First-principles data

At the r2SCAN meta-GGA level, Cs2BaPu2O7 (space group #139) shows a distance to the next valence band of its spin of 0.00 eV.
Experiment gives PrPdSb2 (P4/nmm) a volume of 24.59 Å³/atom (diffraction). According to r2SCAN+rVV10, PrPdSb2 (space group P4/nmm) has a volume of 24.9 Å³ per atom.
At the r2SCAN+rVV10 level, NaTl2InCl6 (space group #14) shows an electron effective mass of 0.94 electron masses.
According to r2SCAN meta-GGA, YRh2Si (space group #63) has an interband ε2 (3 eV) of 12 and an interband ε2 (5 eV) of 7.6.
According to r2SCAN+rVV10 shifted to the HSE06 gap, Th2CCl3 (space group #12) has a refractive index at long wavelengths of 2.70, an electronic permittivity of 7.31, a refractive index at 589 nm of 2.18, a birefringence at long wavelengths of 0.141, a birefringence at 589 nm of 1.233 and an onset of direct absorption at 1 per μm of 0.98 eV.
At the r2SCAN+rVV10 level, rock-salt LuBi (space group Fm-3m) shows an interband ε2 (0.5 eV) of 9.2, an interband ε2 (0.75 eV) of 3.5, an interband ε2 (1 eV) of 1.3, an interband ε2 (1.25 eV) of 13, an interband ε2 (1.5 eV) of 15 and an interband ε2 (2 eV) of 15.
At the r2SCAN meta-GGA level, Y5Ge4 (space group #64) shows an electrons per atom (filled shells, Y 4d) of 2.0, a band centre from the Fermi level (filled shells, Y 4d) of -2.05 eV, an electrons per atom (filled shells, Ge 4s) of 1.4, a band centre from the Fermi level (filled shells, Ge 4s) of -8.10 eV, an electrons per atom (filled shells, Ge 4p) of 3.2 and a band centre from the Fermi level (filled shells, Ge 4p) of -1.92 eV.
At the r2SCAN+rVV10 level, C18H26N2O10P2 (space group #2) shows a nearest neighbours (H–O) of 1.01 Å, a nearest neighbours (H–N) of 1.05 Å, a nearest neighbours (C–H) of 1.08 Å, a nearest neighbours (C–O) of 1.22 Å, a nearest neighbours (C–C) of 1.37 Å and a nearest neighbours (P–O) of 1.50 Å.